First-principles data

We ran HSE06 on 3R-silver indium oxide and found that its computed bandgap energy is 1.5 eV. Measurements on it find a band gap of 2.1 eV (3-layer polytype, powder, diffuse reflectance).
We ran PET-OMAD-S (machine-learned potential) on Ga2AlP3 (space group Imm2) and found that its volume per atom is 20 Å³/atom.